crystal; symmetry; system; theory; remark; result; lab value
monoclinic In6N5P; Cm; -; MACE-MPA-0 (machine-learned potential); -; "G_Hill 37.94 GPa; Young's modulus (Voigt–Reuss–Hill average) 100.8 GPa"; -
monoclinic Ge5C3; Cm; +3% biaxial strain in the (001) plane; GFN1-xTB (tight binding); -; "density of states within about 0.2 eV of the Fermi energy 0.133 states/eV per atom; elastic strain energy 10.36 meV/atom; avg. in-plane stress (+ = tension) 3.523 GPa"; -
zinc-blende AlAs; F-43m; -1.5% biaxial strain in the (001) plane; CHGNet 0.3.0+D3(BJ) (machine-learned potential); -; volume 22.5 Å^3/atom; unstrained AlAs (F-43m): volume 22.67 Å³/atom (diffraction)
rhombohedral Ca3LaTa3O12; R3m; -; SevenNet-0 (machine-learned potential); -; E_f -3.07 eV/atom; -
rutile GeO2; P42/mnm; +1.6% uniaxial strain along [100]; HSE06@PBE; -; calculated energy band gap 2.93 eV; unstrained GeO2 (rutile, P42/mnm): band gap 4.6 eV
HfSSe; -; two-dimensional (2D) nanosheet; GLLB-SC; -; calculated min. direct gap 2.615 eV; -
monoclinic TaWMo2N2; P21/m; +3% uniaxial strain along [100]; PBEsol; -; "distance from tungsten to the furthest atom in its first coordination sphere 2.203 angstrom; average strain perpendicular to the loading direction -0.917 %"; -
hexagonal ZrAlInC; P-6m2; -; LAK; -; density of states within about 0.2 eV of the Fermi energy 0.520 states/eV per atom; -
Li; Im-3m; started as I-43d; PBEsol; -; "density of states within about 0.4 eV of the Fermi energy 0.477 states/eV per atom; energy relative to the face-centred cubic (fcc) structure 6.43 meV/atom"; -
rhombohedral Ba10N5ClBr4; R-3m; -; PBEsol; -; "lattice constant a 4.104 angstrom; lattice parameter c 117.0 angstrom; theoretical density 5.249 g cm⁻³; mean NN distance 2.940 angstrom; smallest first-neighbour distance of nitrogen 2.789 angstrom; distance from nitrogen to the furthest atom in its first coordination sphere 2.790 angstrom"; -
HfZrS2Se2; -; two-dimensional (2D) nanosheet, +1% biaxial strain in its plane; MACE-MPA-0 (machine-learned potential); -; "elastic strain energy 1.925 meV/atom; average in-plane stress σ2D (+ tensile, − compressive) 0.749 N/m"; -
trigonal CdZnSSe; P3m1; -3% biaxial strain in the (0001) plane; PBEsol; doubtful: the gap is so narrow that the bands may be inverted; hole effective mass (harmonic mean over directions) 0.184 m_0; -
orthorhombic GeSiO4; Cmmm; -; HSE03; -; calculated energy band gap 4.68 eV; -
Ta2O5; Pmmn; +0.5% biaxial strain in the (001) plane; PET-OMAD-S (machine-learned potential); doubtful; "elastic strain energy 1.203 meV/atom; avg. in-plane stress (+ = tension) 2.761 GPa"; -
monoclinic Ge3Si5; Cm; -; HSE06; -; calculated min. direct gap 1.358 eV; -
cubic Cs2AgTiF6; Fm-3m; -; PBE; -; "theoretical density 4.778 g cm⁻³; mean NN distance 2.297 angstrom; lattice constant a 9.063 angstrom; mean bond length between the Cs site and its 12 nearest neighbours 3.215 angstrom"; -